Simulation summary

compound; symmetry; case; observed; theory; volume per atom [Å3/atom]
lead oxide Pb3O4; #55; -1.5% biaxial strain in the (100) plane; unstrained Pb3O4 (P42/mbc): volume 18.20 Å³/atom (293 K, diffraction); PET-OMat-S (machine-learned potential); 17.4
Ge2SSe3; #8; -; -; r2SCAN+D3(BJ); 28.5